Computed values

Measurements on TiPdGe (P-62m) find a volume of 15.52 Å³/atom (293 K, diffraction). r2SCAN+rVV10 predicts that TiPdGe (P-62m, hexagonal) has a V/N of 15.4 Å³/atom.

hybrid DFT (HSE06) gives TiAg4Al (Cmmm, orthorhombic) a V/N of 16.7 Å³/atom.

DFT (PBEsol) gives Rb2N3I (P4/mbm, tetragonal) a V/N of 25.7 Å³/atom.

WC predicts that MgZr3P (Pm-3m, cubic) has a V/N of 23.2 Å³/atom.

hybrid DFT (HSE06) predicts that ZrNbN2 (C2/m) has a V/N of 11.2 Å³/atom.

DFT (PBEsol) gives Ag2ZnGeS3Te (Cm, monoclinic) a V/N of 22.7 Å³/atom.

PET-OMAD-S (machine-learned potential) gives CuGaSeS (Cc) a V/N of 19.8 Å³/atom.

In the lab, SrSnO3 (Pnma) shows a volume of 13.07 Å³/atom (diffraction). PET-OMAD-S (machine-learned potential) predicts that strontium stannate (R-3, rhombohedral) has a V/N of 14.6 Å³/atom.

Measurements on MnAlGe (P4/nmm) find a volume of 15.15 Å³/atom (diffraction). hybrid DFT (HSE06) predicts that manganese aluminum germanide (Pnma, orthorhombic) has a V/N of 12.7 Å³/atom.

DFT (PBEsol) gives Sc2ZrN3 (Immm) a V/N of 11.3 Å³/atom.

MACE-MPA-0 (machine-learned potential) gives Nb3Mo (Cmcm) a V/N of 17.5 Å³/atom.

Experiment gives BaMnGe (P4/nmm) at ambient pressure a volume of 26.93 Å³/atom (diffraction). SevenNet-l3i5 (machine-learned potential) predicts that BaMnGe (P4/nmm, tetragonal) (under 1 GPa pressure) (remark: doubtful: it relaxed to a cell whose proportions differ from the given one's by over 8%) has a V/N of 28.4 Å³/atom.

MS0 gives ordered Mg0.25Zn0.75S0.5Se0.5 (R3m, rhombohedral) (remark: doubtful: the cell isn't fully relaxed) a V/N of 22.0 Å³/atom.

DFT (PBEsol) gives Al2GaB6 (R-3m, rhombohedral) a V/N of 8.8 Å³/atom.

DFT (LDA) predicts that Al3PAs2 (Imm2) (at 8 GPa) has a V/N of 19.9 Å³/atom.

MS-PBEl predicts that PtAg3 (Pm-3m, cubic) (ε_[111] = +3%, uniaxial) has a V/N of 16.6 Å³/atom.

r2SCAN+D3(BJ) gives ordered In0.25Ga0.75Te0.75S0.25 (P3m1, trigonal) (under biaxial strain of +1% in the (0001) plane) a V/N of 29.9 Å³/atom.

PET-OMAD-S (machine-learned potential) predicts that RbAlPH (P63mc, hexagonal) has a V/N of 21.3 Å³/atom.

DFT (PBEsol) gives Ti2InO (P63/mmc) a V/N of 14.0 Å³/atom.

DFT (r2SCAN) predicts that AgCuIn2S4 (I-4, tetragonal) has a V/N of 22.8 Å³/atom.

hybrid DFT (HSE06) gives InScTe (P4/nmm, tetragonal) a V/N of 30.9 Å³/atom.

PET-OMAD-S (machine-learned potential) gives NbV2Mo (C2, monoclinic) a V/N of 14.7 Å³/atom.

mBEEF gives Si5C (I-4m2) (at 10 GPa) a V/N of 15.2 Å³/atom.

DFT (r2SCAN) gives SnPb2SSe2 (P-3m1, trigonal) a V/N of 27.8 Å³/atom.

MACE-MPA-0 (machine-learned potential) predicts that ordered In0.5Al0.25Ga0.25Se (C2, monoclinic) has a V/N of 28.3 Å³/atom.

DFT (PBEsol) gives NbNi2 (Cmcm, orthorhombic) a V/N of 12.8 Å³/atom.

r2SCAN+D3(BJ) gives beryllium selenide (P-3m1, trigonal) a V/N of 18.3 Å³/atom.

BEEF-vdW gives Rb3BiSe4 (I-43m, cubic) a V/N of 39.2 Å³/atom.

DFT (PBEsol) predicts that RhPt4Al5 (P4/m, tetragonal) has a V/N of 14.1 Å³/atom.

Measurements on BeO (P63mc) find a volume of 6.90 Å³/atom (diffraction). PET-OMAD-S (machine-learned potential) gives α-beryllium oxide a V/N of 6.9 Å³/atom.

SevenNet-l3i5+D3(BJ) (machine-learned potential) gives gold(I) cyanide (P6mm, hexagonal) a V/N of 17.0 Å³/atom.

DFT (r2SCAN) gives NiAu4In (P4/mmm, tetragonal) a V/N of 17.0 Å³/atom.